{"formula": "MgScGaC2", "sg": "P-4m2", "xc": "SevenNet-0 (machine-learned potential)", "lowest optical phonon at the zone centre (negative if imaginary) [cm⁻¹]": 90.76}
{"formula": "trigonal Mg3SeTe2", "sg": "P3m1, No. 156", "case": "-1% (0001) biaxial strain", "xc": "PBEsol", "lowest optical phonon at the zone centre (negative if imaginary) [cm⁻¹]": 30.74, "mean electronic relative permittivity": 5.399, "long-wavelength refractive index (mean over directions)": 2.324}
{"formula": "Nowotny–Juza LiZnN", "case": "+1.6% biaxial (110) strain at constant perpendicular cell length", "xc": "PBE+D3", "lowest optical phonon at the zone centre (negative if imaginary) [cm⁻¹]": 300.9}
{"formula": "hexagonal CsCdBr3", "sg": "P63/mmc, No. 194", "case": "+5.4% shear, axes [11-20] and [1-100]", "xc": "PBEsol", "lowest optical phonon at the zone centre (negative if imaginary) [cm⁻¹]": 19.60, "mean electronic relative permittivity": 3.571, "long-wavelength refractive index (mean over directions)": 1.890, "expt.": "unstrained CsCdBr3 (P63/mmc): refractive index 1.76 (at 1000 nm, quoted in a review table)"}
{"formula": "cubic LaB6", "sg": "Pm-3m, No. 221", "case": "under 2.5 GPa", "xc": "PET-MAD-S 1.6 (machine-learned potential)", "lowest optical phonon at the zone centre (negative if imaginary) [cm⁻¹]": 138.6}
{"formula": "hexagonal In2GaAlO6", "sg": "P-6m2, No. 187", "case": "+1% (11-20) biaxial strain", "xc": "PBEsol", "lowest optical phonon at the zone centre (negative if imaginary) [cm⁻¹]": 85.05, "mean electronic relative permittivity": 4.273, "long-wavelength refractive index (mean over directions)": 2.067}
{"formula": "W2S3Se", "sg": "Pmm2", "case": "-1% uniaxial strain along [001]", "xc": "GFN1-xTB (tight binding)", "lowest optical phonon at the zone centre (negative if imaginary) [cm⁻¹]": 22.72}
{"formula": "D022 VAl3", "xc": "r2SCAN", "lowest optical phonon at the zone centre (negative if imaginary) [cm⁻¹]": 228.8}
{"formula": "In2GaAl3N6", "sg": "Cm", "xc": "PET-OMat-S (machine-learned potential)", "lowest optical phonon at the zone centre (negative if imaginary) [cm⁻¹]": 90.73}
{"formula": "AsSbSeTe2", "case": "ultrathin sheet", "xc": "PET-OMat-S (machine-learned potential)", "lowest optical phonon at the zone centre (negative if imaginary) [cm⁻¹]": 41.84}
{"formula": "tetragonal CsO2", "case": "under 4 GPa", "xc": "MACE-MPA-0 (machine-learned potential)", "lowest optical phonon at the zone centre (negative if imaginary) [cm⁻¹]": 141.2}
{"formula": "hexagonal CoSb6S2", "sg": "P-62m, No. 189", "xc": "LDA", "lowest optical phonon at the zone centre (negative if imaginary) [cm⁻¹]": -167.6}